Sn3As2O (space group No. 8), (10-1) surface
functional: DFT (r2SCAN)
surface formation energy: 0.3 J/m²

palmierite-type Ba3Nb2O8 (space group No. 166)
functional: r2SCAN+rVV10
compression modulus: 78 GPa

TiW3 (space group No. 71), (010) surface
functional: DFT (r2SCAN)
surface formation energy: 3.1 J/m²

YPd5Hg4 (space group I4/mmm)
functional: DFT (r2SCAN)
V/N: 19 Å3/atom

La3Pd3O11 (space group No. 201), (100) surface
functional: RPBE
Cl adsorption energy (RPBE): -0.23 eV

Zn19Ge(CN2)20 (space group P1), (1-10) surface
functional: DFT (r2SCAN)
surface formation energy: 0.4 J/m²

ThOsAlH2 (space group No. 194), (0001) surface
functional: DFT (r2SCAN)
surface formation energy: 1.4 J/m²

MnN (space group C2)
functional: DFT (r2SCAN)
net magnetization: 0.1 μB per atom

Y2WMoO6 (space group P21/c), neutral Mo vacancy
functional: r2SCAN+U
change in total supercell magnetisation on introducing a vacancy: 0.00 μB

Li2MgHf2N4 (space group Pm)
functional: hybrid DFT (HSE06)
theoretical electronic band gap: 3.0 eV

NbSi2 (space group Fddd)
functional: DFT (r2SCAN)
shear modulus G: 139 GPa
Young's modulus: 333 GPa
lab value: NbSi2 (P6222): shear modulus = 153.2 GPa (single crystal, resonant ultrasound spectroscopy), Young's modulus = 362.8 GPa (single crystal, resonant ultrasound spectroscopy)

OsSbS (space group No. 14)
functional: r2SCAN+rVV10
formation enthalpy: -0.3 eV atom⁻¹

AgIn3Sb2Te2 (space group No. 115), (001) surface
functional: r2SCAN+rVV10
ionization potential (IP): 5.4 eV

CsLiPt4Al8 (space group R-3m)
functional: DFT (r2SCAN)
net magnetization: 0.0 μB per atom

Zr3BeSi3 (space group No. 63)
functional: DFT (r2SCAN)
formation enthalpy: -0.8 eV atom⁻¹

Y3N2F2 (space group No. 166)
functional: r2SCAN+rVV10
formation enthalpy: -2.9 eV atom⁻¹

ScAl3C3 (space group No. 194), temperature: 300, doping: 20
functional: a constant relaxation time in r2SCAN
S (n-type, 10²⁰ cm⁻³, 300 K, constant τ): -133 μV K⁻¹
Seebeck coefficient at room temperature and a hole concentration of 10²⁰ cm⁻³ in the constant relaxation time approximation: 75 μV K⁻¹

Bi2ZnCl4 (space group R-3c)
functional: r2SCAN+rVV10
compression modulus: 25 GPa

WIr (space group Pmma), (001) surface
functional: DFT (r2SCAN)
surface formation energy: 3.1 J/m²

Hf4Si5Se (space group No. 63)
functional: DFT (r2SCAN)
weighted surface energy of the Wulff shape: 0.61 J/m²
fraction of the Wulff shape covered by the predominant {hkl} family: 73 %
flatness of the Wulff construction: 5.37
degree of elongation of the equilibrium particle shape: 1.16
sphericity of the equilibrium crystal shape: 0.58
formation energy ΔE_f for a 5 nm crystallite: -0.704 eV atom⁻¹

Rb4SeS3 (space group P31m)
functional: r2SCAN+rVV10
compression modulus: 19 GPa

FeCo2Si3 (space group Pnma), (101) surface
functional: DFT (r2SCAN)
surface formation energy: 2.2 J/m²

PaBO4 (space group No. 141)
functional: DFT (r2SCAN)
compression modulus: 219 GPa

Mg5Zn2O7 (space group No. 166)
functional: hybrid DFT (HSE06)
theoretical smallest direct band-gap energy E_g,dir: 5.08 eV
D_calc: 4.59 g/cm^3
ΔE vs. competing phases: 37 meV/atom